- Y6Si3Te2S in C2/m: r2SCAN ρ 4.847 g cm⁻³, average distance from each atom to its closest neighbor 2.888 Å, cell parameter a 13.16 Å, b lattice parameter 5.942 Å, c 8.349 Å, β angle of the conventional unit cell 108.2 deg
- SrCaSb4 in P-1: PBEsol lowest zone-center optical phonon frequency (negative if imaginary) 39.78 cm⁻¹
- ZrNbRu2 in P4/mmm: r2SCAN formation enthalpy -0.5 eV atom⁻¹
- Ge5SiN8 in R-3m: PBEsol static dielectric constant κ 15
- ReO3-type tungsten trioxide, +1.2% biaxial strain in the (111) plane: r2SCAN calculated minimum direct energy gap 1.930 eV; vs measured: unstrained WO3 (P21/c): smallest direct gap = 3.5 eV (direct optical gap, photoelectrochemical)
- NbZn in P4/mmm: r2SCAN ρ 8.278 g cm⁻³, average distance from each atom to its closest neighbor 2.817 Å, cell parameter a 2.829 Å, c 3.966 Å, average nearest-neighbor distance at the 12-coordinate Nb site 2.821 Å
- RuAl2 in Fddd, -1% biaxial strain in the (100) plane: HSE06 volume 13 A^3/atom
- CaCoRuGe2 in I-4m2: MACE-MPA-0 (machine-learned potential) G_Hill 47.47 GPa, Young's modulus E in the Hill approximation 121.8 GPa, elastic stiffness constant C11 149.3 GPa, elastic stiffness constant C12 59.42 GPa, elastic stiffness constant C13 71.59 GPa, elastic stiffness constant C33 137.0 GPa
- Hf3ZrPd6Ag2 in I4mm: SevenNet-0 (machine-learned potential) G_Hill 27.42 GPa, Young's modulus E in the Hill approximation 77.48 GPa, maximum phonon frequency at Γ (simulation cell) 179.6 cm⁻¹, energy of mixing ΔE_mix (reference states: Hf2Pd3Ag and Zr2Pd3Ag, both in space group P4mm) -4.327 meV/atom, Poisson's ratio (Voigt–Reuss–Hill average) 0.413, longitudinal sound speed in the polycrystalline material 3.989 km/s
- In2Ga2As3Sb in Amm2, on the lattice of In2Ga2P3Sb: PBEsol (remark: without LO-TO splitting) highest phonon wavenumber at q = 0 (without LO–TO splitting) 264 cm⁻¹
- Sc4TiO8 in C2/m, +1.5% biaxial strain in the (010) plane: PBEsol lowest zone-center optical phonon frequency (negative if imaginary) -182.6 cm⁻¹, mean high-frequency relative permittivity 4.828, zero-frequency electronic refractive index (directional average) 2.197
- Ca2CuO3 in Immm, +0.5% uniaxial strain along [001]: PBEsol lowest zone-center optical phonon frequency (negative if imaginary) 162.1 cm⁻¹
- LiY2Ag in P4/mmm: r2SCAN (remark: without LO-TO splitting) highest phonon wavenumber at q = 0 (without LO–TO splitting) 333 cm⁻¹
- GeSi3 in Cmcm, -1.5% biaxial strain in the (001) plane: PET-MAD-S 1.6 (machine-learned potential) volume 20 A^3/atom
- AgNaSn2F6 in R3: SevenNet-0 (machine-learned potential) volume 16 A^3/atom
- SbAlF6 in R-3, on the lattice of IrAlF6: HSE06 calculated minimum direct energy gap 5.596 eV
- In2MnCdF6 in Fm-3m, on the lattice of In2MnZnF6: r2SCAN magnetic moment 0.5 μB/atom
- GaIn4N5 in Imm2: PBEsol volume 15 A^3/atom
- Ir4Cu3 in R3, at 10 GPa: HSE06 calculated bandgap 0.0 eV
- AuLaO2 in P63/mmc: r2SCAN+D4 lowest zone-center optical phonon frequency (negative if imaginary) -87.37 cm⁻¹
- TaNb2Mo5 in I4/mmm: r2SCAN (remark: without LO-TO splitting) highest phonon wavenumber at q = 0 (without LO–TO splitting) 261 cm⁻¹
- FePdP in P4/nmm: r2SCAN formation enthalpy -0.4 eV atom⁻¹
- HfVO4 in I41md: AM05 magnetic moment 0.2 μB/atom
- InGaN2 in R3m: r2SCAN lowest zone-center optical phonon frequency (negative if imaginary) 64.13 cm⁻¹
- fluorite calcium fluoride: PET-OMAD-S (machine-learned potential) (remark: without LO-TO splitting) highest phonon wavenumber at q = 0 (without LO–TO splitting) 317 cm⁻¹; vs measured: highest zone-centre phonon = 320 cm⁻¹ (fluorite, Raman spectroscopy)
- CsKNa2Te2 in P4mm: r2SCAN+D3(BJ) volume 37 A^3/atom
- Fe5Ni in P4/mmm, -1.5% uniaxial strain along [001]: HSE06 (remark: not the ground state) volume 12 A^3/atom
- CaSnAs2O8 in C2/m: DD-RSH-CAM calculated bandgap 6.6 eV
- Cs2MoF5 in P4/mmm, -0.75% biaxial strain in the (001) plane: HSE06 (remark: not the ground state) strain along the (001) plane normal 0.155 %
- Cd3HgZn3Te7 in R3m: PBEsol G_Hill 17.08 GPa, Young's modulus E in the Hill approximation 45.40 GPa, elastic stiffness constant C11 69.41 GPa, elastic stiffness constant C12 31.53 GPa, elastic stiffness constant C13 29.27 GPa
- TaAgAl in Imma: HSE06 formation enthalpy 0.0 eV atom⁻¹
- orthorhombic gallium(III) selenide: PBEsol θD from elastic constants 225.6 K